Simulation summary

## orthorhombic GaAl₂N₃ in Cmc2₁
PBE results
lowest optical phonon frequency at Γ (imaginary shown as negative): 173.7 cm^-1
one-third of the trace of the high-frequency dielectric tensor: 4.943
n∞ (orientational average): 2.223
measured: GaAl2N3 (alloy, P63mc): refractive index 2.211 (film, along c, prism coupling at 632.8 nm)

## anti-Ruddlesden-Popper Ca₄P₂O, +2.25% biaxial strain in the (110) plane, other dimensions held
LDA results
lowest optical phonon frequency at Γ (imaginary shown as negative): 87.80 cm^-1
one-third of the trace of the high-frequency dielectric tensor: 7.984
n∞ (orientational average): 2.826

## cubic ordered KI₀.₇₅Cl₀.₂₅ in Pm3̄m
PBE results
lowest optical phonon frequency at Γ (imaginary shown as negative): -32.28 cm^-1

## rhombohedral BiSb in R3m
PET-OMAD-S (machine-learned potential) results
lowest optical phonon frequency at Γ (imaginary shown as negative): 82.55 cm^-1

## orthorhombic Ag₃Zn₃Si₂ in Pmm2
PET-OMat-S (machine-learned potential) results
remark: doubtful: it relaxed to a cell whose proportions differ from the given one's by over 8%
lowest optical phonon frequency at Γ (imaginary shown as negative): -81.53 cm^-1

## rock-salt ZrN in Fm3̄m, +1.5% uniaxial strain along [001]
PBEsol results
lowest optical phonon frequency at Γ (imaginary shown as negative): 459.5 cm^-1

## ZrGeO4 in I-4m2
r²SCAN results
lowest optical phonon frequency at Γ (imaginary shown as negative): 155.3 cm^-1

## orthorhombic TiW in Cmmm, +1% biaxial strain in the (010) plane
PBE results
lowest optical phonon frequency at Γ (imaginary shown as negative): 143.6 cm^-1

## cubic IrRu₃ in Pm3̄m
PET-OMat-S (machine-learned potential) results
lowest optical phonon frequency at Γ (imaginary shown as negative): 119.0 cm^-1

## cubic BaK₃ in Fm3̄m
r²SCAN results
lowest optical phonon frequency at Γ (imaginary shown as negative): 57.42 cm^-1

## tetragonal ordered Zr₀.₅Hf₀.₅N in P4/mmm, on the lattice of ZrTiN2
PBEsol results
lowest optical phonon frequency at Γ (imaginary shown as negative): 191.4 cm^-1

## Lu2AlAs3 in P-6m2
PET-OMat-S (machine-learned potential) results
lowest optical phonon frequency at Γ (imaginary shown as negative): 37.17 cm^-1

## B3N2P in P-6m2
rev-vdW-DF2 results
lowest optical phonon frequency at Γ (imaginary shown as negative): -396.5 cm^-1

## c-BN, +1.5% uniaxial strain along [111]
LDA results
lowest optical phonon frequency at Γ (imaginary shown as negative): 1031 cm^-1

## cubic LiInCo₄Se₈ in F4̄3m
PET-OMat-S (machine-learned potential) results
lowest optical phonon frequency at Γ (imaginary shown as negative): 80.39 cm^-1

## orthorhombic Ga₂AlAs₂Sb in Imm2, -0.75% uniaxial strain along [100]
PBEsol results
lowest optical phonon frequency at Γ (imaginary shown as negative): 58.23 cm^-1

## rhombohedral Cu₂O in R3̄m
PBEsol results
lowest optical phonon frequency at Γ (imaginary shown as negative): 72.68 cm^-1

## hexagonal ordered Si₀.₅Ge₀.₅ in P6₃mc, -4.5% biaxial strain in the (11-20) plane, other dimensions held
PBEsol results
lowest optical phonon frequency at Γ (imaginary shown as negative): 42.16 cm^-1

## PtP2 in C2/c
PET-OMat-S (machine-learned potential) results
lowest optical phonon frequency at Γ (imaginary shown as negative): 106.0 cm^-1

## BC8 Ge, at 4 GPa
LDA results
lowest optical phonon frequency at Γ (imaginary shown as negative): 69.15 cm^-1

## trigonal MgZnPI in P3m1, +1.6% biaxial strain in the (0001) plane, other dimensions held
PET-OMat-S (machine-learned potential) results
lowest optical phonon frequency at Γ (imaginary shown as negative): 41.88 cm^-1

## hexagonal SiC in P6₃/mmc
PBE results
lowest optical phonon frequency at Γ (imaginary shown as negative): 159.7 cm^-1

## MgSiO3 in R3c
MACE-MPA-0 (machine-learned potential) results
lowest optical phonon frequency at Γ (imaginary shown as negative): 260.5 cm^-1

## wurtzite CdSe in P63mc, +1.5% uniaxial strain along [0001]
MACE-MPA-0 (machine-learned potential) results
lowest optical phonon frequency at Γ (imaginary shown as negative): 35.57 cm^-1